Calculations on tetragonal Ba3CdON2 (P4/mmm) with r2SCANh yield a volume of 23.1 Å³ per atom. Calculations on orthorhombic CaIrIn4 (Pmma) with r2SCAN meta-GGA yield a shear modulus of 40 GPa and a Young's modulus of 102 GPa. Calculations on Sr2MnO3Cl (P4/nmm) with PBE+U (remark: the magnetic order is undecided) yield a net magnetic moment of 0.57 μB per atom. Calculations on monoclinic Tl2SrTa2O7 (C2/m) with r2SCAN+rVV10 yield a formation energy of -2.70 eV per atom. With DFT (PBE), we obtain for cubic Ag2O a formation energy of -0.09 eV per atom. When it is measured, the formation enthalpy is -31 kJ/mol (298 K, Kubaschewski thermochemical tables). Calculations on rhombohedral La2NiRuO6 (R-3) with r2SCAN+U yield a largest atomic moment of 1.66 μB, a magnetisation of 0.00 T and a lead of parallel spins over the best other order of -16 meV per magnetic atom. Calculations on orthorhombic Cs3TaS4 (Cmc2_1) with r2SCAN meta-GGA yield a volume of 37.5 Å³ per atom. When Cs3TaS4 (Pnma) is measured, the volume is 35.46 Å³/atom (153 K, diffraction). With r2SCAN meta-GGA, we obtain for orthorhombic RbFeBrCl2 (Ibam) a volume of 25.9 Å³ per atom. Calculations on monoclinic AgAlCl4 (P2_1/c) with r2SCAN+rVV10 yield a formation energy of -1.46 eV per atom. Calculations on double perovskite Ca2ZnWO6 with r2SCAN meta-GGA yield an electronic permittivity by r2SCAN of 4.51. With r2SCAN meta-GGA, we obtain for trigonal K2GeF6 a volume of 14.0 Å³ per atom. In the lab, it shows a volume of 14.13 Å³/atom (diffraction). Calculations on SrZnB2O5 (C2) with r2SCAN meta-GGA yield a density of 3.97 g/cm³, an energy above competing phases of 23 meV/atom and a cohesive energy of 5.93 eV/atom.